Computed values

Crystal  Space group  Functional  Remark  Result  observed
C15 GdFe₂  Fd3̄m  DFT (r2SCAN)  -  cohesive energy 4.45 eV atom⁻¹  -
RuSe2  Pa-3  B3LYP  -  lattice parameter a 6.055 Å  a = 5.92 Å (C2 (pyrite type))
Fe2P-type Pt₂Ge  -  DFT (r2SCAN)  -  volume per atom 15.5 Å3/atom  -
olivine LiNiPO₄  -  r2SCAN+U  without LO-TO splitting  ω_max(Γ) 1139 1/cm  -
TbVO4  I41/amd  r2SCAN+rVV10  -  elastic tensor component C33 334 GPa; elastic tensor component C44 49.0 GPa; elastic tensor component C66 15.7 GPa  C66 = 13.1 GPa
tetragonal BiOCl  P4/nmm  BEEF-vdW  -  formation energy per atom -1.34 eV atom⁻¹  formation enthalpy = -365.3 kJ/mol (E0_1 type, 298 K)
alpha-CdSO4  Pmn21  HSE06+D3  -  lattice parameter a 6.522 Å; b-axis lattice constant 4.702 Å; cell length c 4.735 Å  a = 6.558, b = 4.698, c = 4.719 Å (diffraction, on the paper's own axes)
FeB-type YNi  Pnma  B3LYP  -  lattice parameter a 6.990 Å; b-axis lattice constant 4.364 Å; cell length c 5.370 Å  a = 7.156, b = 4.124, c = 5.515 Å (diffraction, on the paper's own axes)